According to DFT (PBEsol), AlSc<sub>3</sub>N<sub>4</sub> (#139) (+1% biaxial strain in the (001) plane) (remark: without LO-TO splitting) has a highest Γ-point phonon frequency of 613 cm^-1.
At the r2SCAN meta-GGA level, MoNb<sub>2</sub>ZrN<sub>4</sub> (#8) shows a formation energy per atom of -1.11 eV/atom.
At the GW (G0W0@PBE) level, Ga2TeSe (P-6m2) (at 3 GPa) (remark: doubtful: the step to a band edge, which was taken from another method's bands, may not hold here) shows a computed minimum direct band gap of 0.835 eV. Measurements on GaTe0.5Se0.5 (alloy, monoclinic, C2/m) find a band gap of 1.8 eV (nanostructure, photoluminescence).
At the MACE-MPA-0 (machine-learned potential) level, CoNi2Ge6 (I4/mmm) (+1% biaxial strain in the (001) plane) shows a mean atomic volume of 15.9 A^3/atom.
According to DFT (PBE), FeCo2Ni (P4/mmm) (+2% uniaxial strain along [100], other dimensions held) has a density of states within about 0.2 eV of the Fermi energy of 0.913 states/eV per atom, a spin polarisation in the vicinity of the Fermi level of -54.24 % and a highest spin magnetic moment among all atomic sites of 2.560 μ_B.
According to r2SCAN meta-GGA, Sn<sub>7</sub>Ir<sub>5</sub> (#107) (-4.5% biaxial strain in the (001) plane) has a computed electronic band gap of 0.00 eV.
At the PBE+U level, Co<sub>2</sub>TeO<sub>6</sub> (#136) shows a formation energy per atom of -1.36 eV/atom.
At the r2SCAN meta-GGA level, Cu<sub>3</sub>Sb<sub>2</sub> (#224) shows a computed electronic band gap of 0.00 eV.
At the DFT (PBE) level, TaTiBa<sub>2</sub>O<sub>6</sub> (#123) (+1.12% shear strain between [100] and [001]) shows a mean NN distance of 2.181 angstrom, a minimum first-shell coordination distance d<sub>min</sub> of Ta of 2.015 angstrom and a longest Ta bond length in the first coordination shell of 2.037 angstrom.
At the DFT-LDA level, diamond cubic Si (Fd-3m) shows a mean atomic volume of 20.0 A^3/atom. Measurements on Si (Fd-3m) find a volume of 20.02 Å³/atom (298 K, diffraction).
According to PET-MAD-S 1.6 (machine-learned potential), ZrNbSi4 (Amm2) has a B<sub>0</sub> of 140 GPa.
At the DFT (PBE) level, Mn<sub>20</sub>Mg<sub>3</sub>P<sub>6</sub> (#225) shows a net magnetic moment μ of 0.87 μB per atom.
At the DFT (PBE) level, layered LiNiO2 (R-3m) (-0.75% biaxial strain in the (0001) plane) shows a net magnetic moment μ of 0.25 μB per atom.
According to LAK, ZnBeSe<sub>2</sub> (#156) (remark: doubtful: it includes the strain energy of another functional's geometry) has a formation energy per atom of -0.82 eV/atom.
According to optB88-vdW, Al<sub>8</sub>P<sub>7</sub>As (#146) has a harmonic mean of the directional hole effective masses of 0.305 m₀.
According to DFT (PBE), C40 TaSi2 (P6422) has a mean atomic volume of 14.6 A^3/atom. When it is measured, the volume is 14.47 Å³/atom (diffraction).
At the DFT (PBEsol) level, CsPbBr2I (Imma) (C2/m order) shows a conduction-band effective mass of 0.20 m₀.
According to DFT (PBEsol), Hf<sub>4</sub>CP<sub>3</sub> (#47) (remark: doubtful: it includes the strain energy of another functional's geometry) has a formation energy per atom of -1.14 eV/atom.
According to DFT (PBEsol), InI (#63) (+1.6% uniaxial strain along [010], other dimensions held) has a harmonic mean of the directional hole effective masses of 0.200 m₀, an energy difference ΔE with respect to the unstrained lattice of 1.021 meV/atom and a longitudinal stress in uniaxial tension (+) or compression (−) of 0.582 GPa.
At the DFT (PBE) level, Bi<sub>2</sub>GaAu (#156) shows a density of states within about 0.2 eV of the Fermi energy of 0.496 states/eV per atom.
According to DFT (PBEsol), AgAuCu<sub>2</sub> (#25) has a formation energy per atom of 0.06 eV/atom.
At the DFT (PBEsol) level, Mo<sub>3</sub>WS<sub>8</sub> (#187) shows a computed electronic band gap of 0.72 eV.
According to DFT (PBE), AlAg<sub>6</sub>Sb (#25) (+1% uniaxial strain along [010]) has a mean atomic volume of 18.6 A^3/atom.
At the SCAN level, O3-NiNaO<sub>2</sub> (#166) (at 5 GPa) shows a net magnetic moment μ of 0.25 μB per atom.